## Pb1 Se1, atomically thin sheet
rev-vdW-DF2 results
ionization potential (IP): 4.6 eV

## ordered Ge₀.₅Si₀.₅O₂(110) surface (space group C222₁, no. 20), 14.9 Å film
r²SCAN results
ionization potential (IP): 8.6 eV

## N1 Nb1(110) surface (space group I4₁md, no. 109), 7.1 Å film
HSE results
ionization potential (IP): 3.0 eV

## monoclinic NaNiO₂(100) surface, 10.0 Å film
HSE03 results
remark: doubtful: this k-mesh is coarse for a metal
ionization potential (IP): 6.9 eV

## CdSn5O6 (space group Pmm2), sheet, 2 layers
DFT-LDA results
remark: doubtful
ionization potential (IP): 3.9 eV

## Ga1 P1(110) surface, 7.8 Å film
HSE06@PBE results
ionization potential (IP): 5.8 eV
experiment: ionisation energy = 6.01 eV ((110) face)

## ordered InP₀.₅As₀.₅(112̄0) surface (space group R3m, no. 160), 8.6 Å film
HSE results
ionization potential (IP): 5.5 eV

## Sb2Se2Te (space group R-3m), sheet, 1 layer
PBE+D3(BJ) results
ionization potential (IP): 5.4 eV

## 1T-HfSe₂, atomically thin sheet, 1 layer
r²SCAN results
ionization potential (IP): 5.8 eV

## ordered Sb₂Se₁.₅S₁.₅, atomically thin sheet
SCAN results
ionization potential (IP): 5.5 eV

## ordered MoS₁.₅Se₀.₅ (space group Pmn2₁, no. 31), atomically thin sheet, 1 layer
DFT-LDA results
remark: doubtful
ionization potential (IP): 6.2 eV

## ordered Hg₀.₅Zn₀.₅O(112̄0) surface (space group P3m1, no. 156), 5.1 Å film
r²SCAN+D4 results
ionization potential (IP): 6.3 eV

## Bi2 Mn1 Te4 (space group R3̄m, no. 166), atomically thin sheet, 1 layer
vdW-DF-cx results
ionization potential (IP): 4.8 eV

## monoclinic InGaO₃(100) surface (space group C2/m, no. 12), 12.7 Å film
GGA-PBEsol results
ionization potential (IP): 6.7 eV

## Ge1 Te4 Zr1(110) surface (space group Cmc2₁, no. 36), 11.6 Å film
PBE0@PBE results
ionization potential (IP): 5.3 eV

## ordered Ga₀.₅Al₀.₅Sb(112̄0) surface (space group R3m, no. 160), 4.3 Å film
DFT-LDA results
ionization potential (IP): 5.2 eV

## Mg4SiGe (space group P4/mmm), (101) surface, 7.2 Å film
GGA-PBE results
ionization potential (IP): 3.4 eV

## Al1 F4 K1(100) surface (space group I4̄m2, no. 119), 11.0 Å film
PBE+D3(BJ) results
ionization potential (IP): 8.6 eV

## Al1 O3 Y1(112̄0) surface (space group R3̄c, no. 167), 8.0 Å film
WC results
ionization potential (IP): 6.3 eV

## CdZnTe2 (space group I-42d), (110) surface, 8.9 Å film
PW91 results
ionization potential (IP): 5.3 eV

## orthorhombic CsPbBr3 (space group Pnma), (010) surface, 9.1 Å film
DFT-LDA results
ionization potential (IP): 5.9 eV
experiment: CsPbBr3 (orthorhombic perovskite, Pnma): ionisation energy = 5.3 eV (polycrystalline film, measured in air, photoelectron spectroscopy in air)

## wurtzite CdTe(101̄0) surface, 16.2 Å film
GGA-PBE results
ionization potential (IP): 5.3 eV
experiment: CdTe (F-43m): ionisation energy = 5.9 eV (photoemission threshold)

## Bi2 Ge1 Te4, neutral vacant Te site (next to 3 Bi and 3 Ge) in a sheet, under +3% of biaxial strain in its plane, 28-atom cell
GGA-PBE results
remark: doubtful
ionization potential (IP): 4.6 eV

## chalcopyrite AgGaS₂(110) surface (space group I4̄2d, no. 122), 10.2 Å film
r²SCAN+D4 results
ionization potential (IP): 6.2 eV

## rock-salt SrTe (space group Fm-3m), (110) surface, 4.7 Å film
GGA-PBEsol results
ionization potential (IP): 4.6 eV

## Ga1 S1 (space group P6₃mc, no. 186), atomically thin sheet, 3 layers
PBE+D3(BJ) results
ionization potential (IP): 5.8 eV
experiment: Ga1 S1 (P63/mmc): ionisation energy = 6.5 eV

## S1 Sb2 Te2 (space group R3m, no. 160), atomically thin sheet, 2 layers
r²SCAN+rVV10 results
remark: doubtful
ionization potential (IP): 5.8 eV

## ordered GaSe₀.₅S₀.₅ (space group P3m1, no. 156), atomically thin sheet, 3 layers
r²SCAN+D3(BJ) results
remark: doubtful
ionization potential (IP): 5.5 eV

## wurtzite AlP(101̄0) surface, 6.7 Å film
GGA-PBEsol results
ionization potential (IP): 5.8 eV

## CdHgSTe (space group R3m), (11-20) surface, 6.6 Å film
PBE+D3 results
ionization potential (IP): 5.4 eV

## ordered W₀.₅Mo₀.₅Te₂, atomically thin sheet
PW91 results
ionization potential (IP): 4.8 eV

## Pb3CdTe4 (space group C2/m), (100) surface, 21.9 Å film
GGA-PBEsol results
ionization potential (IP): 4.2 eV